Simulation summary

| crystal | space group | case | theory | remark | result | observed |
|---|---|---|---|---|---|---|
| rhombohedral aluminium trifluoride | - | -1.5% biaxial strain parallel to (0001) | BLYP | - | calculated E_gap 7.42 eV | unstrained AlF3 (R-3c): band gap 11.0 eV (approximate value) |
| dipotassium telluride | Fm-3m | at 1.5 GPa | revTPSS | - | calculated smallest direct gap 2.726 eV | - |
| LaIrSi3 | I4mm | - | r²SCAN | - | bulk resistivity × MFP, c direction 18.18 10⁻¹⁶ Ω m² | - |
| VTaB2 | P-6m2 | - | GGA-PBEsol | - | average volume per atom 13.1 A^3/atom | - |
| cubic sodium monosulfide | - | under biaxial strain of +2% in the (001) plane, other dimensions fixed | MACE-MPA-0+D3(BJ) (machine-learned potential) | - | total energy per atom referenced to zero strain 4.511 meV per atom; average in-plane stress (tensile positive) 1.544 GPa | - |
| brucite MgH2O2 | P-3m1 | - | PBE+D3(BJ) | - | modulus of rigidity (Hill average) 42.44 GPa; Young's modulus E in the Hill approximation 101.8 GPa; elastic modulus C11 163.8 GPa; elastic modulus C12 46.18 GPa; elastic modulus C13 14.09 GPa | shear modulus 35.8 GPa (Brillouin elastic constants), C11 156.7 GPa (brucite, trigonal, single crystal, 300 K, Brillouin scattering), C12 44.4 GPa (brucite (CdI2-type, trigonal), single crystal, 300 K, Brillouin spectroscopy), C13 12 GPa (brucite, trigonal, single crystal, 300 K, Brillouin scattering) |
| zinc-blende InP | F-43m | +1.5% biaxial strain in the (111) plane, other dimensions held | GFN1-xTB (tight binding) | - | total energy per atom referenced to zero strain 5.681 meV per atom; average in-plane stress (tensile positive) 2.198 GPa | - |
| theta-tantalum(III) nitride | - | uniaxial strain ∥ [0001]: +4.5%, transverse dimensions constant | PET-MAD-S 1.6 (machine-learned potential) | - | total energy per atom referenced to zero strain 42.66 meV per atom; uniaxial stress (+ tensile, − compressive) 26.33 GPa | - |
| Ta2RuCu | I4/mmm | - | GGA-PBEsol | - | electron-phonon resistivity at 300 K 27.3 micro-ohm cm | - |
| zinc-blende ZnO | - | - | HSE | - | calculated smallest direct gap 2.225 eV | band gap 3.27 eV (zinc blende) |
| vacancy-ordered double perovskite cesium chlorostannate | - | - | LDA | - | calculated smallest direct gap 2.470 eV | optical gap 4.53 eV (powder, diffuse reflectance) |
| Sc3BSn | Pm-3m | - | optB88-vdW | - | average volume per atom 20.1 A^3/atom | volume 19.10 Å³/atom (diffraction) |
| hexagonal nickel monoantimonide | - | -1.5% uniaxial deformation along [0001] | GGA-PBEsol | without LO-TO splitting | maximum zone-center phonon frequency (no LO-TO splitting) 283 cm^-1 | - |
| half-Heusler TiNiSi | - | - | GGA-PBEsol | - | density 5.331 g cm⁻³; avg. NN distance r_NN 2.388 Å; length of lattice vector a 5.515 Å; mean bond length between the Ti site and its 4 nearest neighbours 2.388 Å | - |
| K4H3I | Pm-3m | - | PET-OMAD-S (machine-learned potential) | doubtful: the cell and its end members may not have kept one structure | energy relative to the composition-weighted average of KI and KH in their Fm-3m forms 119.5 meV per atom | - |
| CaCd2As2 | P-3m1 | - | r²SCAN | - | electron effective mass 0.08 m0 | - |